Simulation summary

Within DFT (r2SCAN), tetragonal In8La2Rh in P4/mmm, no. 123 is found to have an electrical resistivity at 300 K of 21.0 μΩ-cm.
Within DFT (r2SCAN), orthorhombic AgLaNi in Cmcm, no. 63 is found to have an electrical resistivity at 300 K of 39.0 μΩ-cm.
Within DFT (r2SCAN), cubic Ge7Ni16Zr6 in Fm-3m, no. 225 is found to have an electrical resistivity at 300 K of 73.0 μΩ-cm.
Within DFT (r2SCAN), tetragonal Al3Zr is found to have an electrical resistivity at 300 K of 10.0 μΩ-cm. Experimentally, it has a resistivity of 17 μΩ cm (293 K).
BaIr2In9 in P6/mmm was studied in PBEsol + SOC, where its electrical resistivity at 300 K equals 41.0 μΩ-cm.
La8AsSe3S4 in R-3m was studied in DFT (r2SCAN), where its electrical resistivity at 300 K equals 37.0 μΩ-cm.
trigonal PdTe2 in P-3m1, no. 164 was studied in DFT (r2SCAN), where its electrical resistivity at 300 K equals 23.0 μΩ-cm. Measurements on it find a resistivity of 60 μΩ cm (CdI2 type, ceramic, 300 K, electrical resistivity).
orthorhombic Ir2MgRh in Imm2, no. 44 was studied in PBEsol + SOC, where its electrical resistivity at 300 K equals 12.0 μΩ-cm.
Within PBEsol + SOC, cubic N8TaTi7 in Fm-3m, no. 225 is found to have an electrical resistivity at 300 K of 18.0 μΩ-cm.
TiCu2P2 in P-3m1 was studied in DFT (r2SCAN), where its electrical resistivity at 300 K equals 30.0 μΩ-cm.
orthorhombic AuBa in Pnma, no. 62 was studied in DFT (r2SCAN), where its electrical resistivity at 300 K equals 50.0 μΩ-cm.
rhombohedral C3NTi4 in R-3m, no. 166 was studied in DFT (r2SCAN), where its electrical resistivity at 300 K equals 14.0 μΩ-cm.
Within DFT (r2SCAN), DyCdGa in P-62m is found to have an electrical resistivity at 300 K of 44.0 μΩ-cm.
half-Heusler AuMgSn in F-43m, no. 216 was studied in DFT (r2SCAN), where its electrical resistivity at 300 K equals 7.4 μΩ-cm.
Within DFT (r2SCAN), hcp Mg is found to have an electrical resistivity at 300 K of 4.1 μΩ-cm. As measured, it has a resistivity of 4.46 μΩ cm (hcp, 273 to 293 K).
hexagonal Sc3Si5 in P-62m, no. 189 was studied in DFT (r2SCAN), where its electrical resistivity at 300 K equals 42.0 μΩ-cm.
Within DFT (PBEsol), tetragonal Fe4Ge in I4/m, no. 87 is found to have an electrical resistivity at 300 K of 18.0 μΩ-cm.
Within DFT (r2SCAN), Y2Ni2Ga in Immm is found to have an electrical resistivity at 300 K of 30.0 μΩ-cm.
cubic V in Im-3m, no. 229 was studied in DFT (r2SCAN), where its electrical resistivity at 300 K equals 28.0 μΩ-cm. In experiments on it, the resistivity is 20.2 μΩ cm (300 K).
Within DFT (r2SCAN), cubic AsCu3S4 in P-43m, no. 215 is found to have an electrical resistivity at 300 K of 72.0 μΩ-cm.
Within DFT (r2SCAN), tetragonal AgNiSc2 in P4/mmm, no. 123 is found to have an electrical resistivity at 300 K of 21.0 μΩ-cm.
NiAs-type PdSb was studied in PBEsol + SOC, where its electrical resistivity at 300 K equals 15.0 μΩ-cm.
tetragonal As2Sc3Te in I4/mmm, no. 139 was studied in PBEsol + SOC, where its electrical resistivity at 300 K equals 21.0 μΩ-cm.
monoclinic ordered TiGe0.75Si0.25 in P2_1/m, no. 11 was studied in DFT (r2SCAN), where its electrical resistivity at 300 K equals 31.0 μΩ-cm.